Simulation summary

Compound & Space group & System & Method & Remark & Result & measured \\
\hline
Zr3NbMg2C2 & P3m1 & - & PBEsol & without LO-TO splitting & highest-frequency Γ mode without LO–TO splitting 604 1/cm & - \\
KNaNb2O6 & Pmm2 & - & PBEsol & doubtful & mean nearest-neighbour distance 2.049 angstrom & - \\
UFe4Si4 & I4/m & (001) plane strained biaxially by +2.4% & r²SCAN & not the ground state & total magnetic moment per atom 1.18 μB per atom & - \\
α-Sr2CrO4 & I4/mmm & up-up-down spin configuration & HSE03 & doubtful & calculated VBM–CBM gap 0.36 eV & Sr2CrO4 (I4/mmm): band gap = 0.3 eV (film, in-plane optical conductivity) \\
Ag2InBi3 & Amm2 & - & r²SCAN & - & D(E) averaged from about 0.2 eV below to about 0.2 eV above EF 0.393 states/eV per atom & - \\
La4PtSe3 & Cmmm & uniaxial strain ε = -0.5% along [010] & PBEsol & - & mean atomic volume 27.2 Å3/atom & - \\
Ni4SnSb & P4mm & +3% shear strain between [001] and [110] & MACE-MPA-0 (machine-learned potential) & - & strain-induced change in total energy 0.558 meV atom⁻¹; stress in shear 0.418 GPa & - \\
NiRhAl2 & Fm-3m & - & PBEsol & - & formation energy -0.82 eV per atom & - \\
SnTiSSe3 & Pm & - & rVV10 & - & mean atomic volume 24.6 Å3/atom & - \\
Pd3PtNi6 & Pm & Pm configuration, 18% heteroatomic pairs & EAM (force field) & - & mean atomic volume 12.5 Å3/atom & - \\
RuCuAl4 & C2/m & uniaxial strain ε = -1.5% along [100] & r²SCAN & - & mean atomic volume 13.7 Å3/atom & - \\
Hf2Co3Si & P63/mmc & - & MACE-MPA-0 (machine-learned potential) & - & formation energy -0.63 eV per atom & - \\
MgIn2Se2S2 & C2 & - & r²SCAN & - & ρ_calc 4.178 g cm⁻³; mean nearest-neighbour distance 2.497 angstrom; lattice parameter a 12.93 angstrom; lattice parameter b 5.661 angstrom; lattice parameter c 5.721 angstrom; cell angle beta (conventional cell) 115.3 ° & - \\
C8H4N2 & P2_1/c & pressure: 4.5 GPa & HSE06+D3 & - & mean atomic volume 9.2 Å3/atom & C8H4N2 (P21/c) at ambient pressure: volume = 11.77 Å³/atom (293 K, diffraction) \\
KScHfTiO6 & F-43m & - & PBEsol & - & electron band mass 0.69 m₀ & - \\
Sn4SeS3 & Pm & (010) plane strained biaxially by -3.6% & PBEsol & - & mean atomic volume 22.7 Å3/atom & - \\
SrCaBi6 & Cmmm & Cmmm site ordering & MACE-MPA-0 (machine-learned potential) & - & B0 43 GPa & - \\
Pb2Sn4Zn2SeS7 & P1 & - & HSE06 & - & calculated minimum direct band gap 1.670 eV & - \\
NbAsP & P2/c & - & optB88-vdW & doubtful: it includes the strain energy of another functional's geometry & formation energy -0.58 eV per atom & - \\
AgBSe2 & I-42d & - & r²SCAN & doubtful: the cell is unstable against strain in DFT & elastic constant C11 123.7 GPa; elastic constant C12 67.38 GPa; elastic constant C13 67.62 GPa; elastic constant C33 86.23 GPa; elastic constant C44 -4.99 GPa & - \\
CuCo5 & Cmmm & (100) plane strained biaxially by +2.25% & LDA & - & total magnetic moment per atom 1.31 μB per atom & - \\
Ru3Ag2Co7 & P3m1 & - & r²SCAN & - & total magnetic moment per atom 1.04 μB per atom & - \\
SnMgSe2 & Pmc2_1 & in the PbMgSe2 lattice & HSE06 & - & calculated VBM–CBM gap 2.11 eV & - \\
CeNiSi & P6_3/mmc & - & PET-OMat-S (machine-learned potential) & without LO-TO splitting & highest-frequency Γ mode without LO–TO splitting 323 1/cm & - \\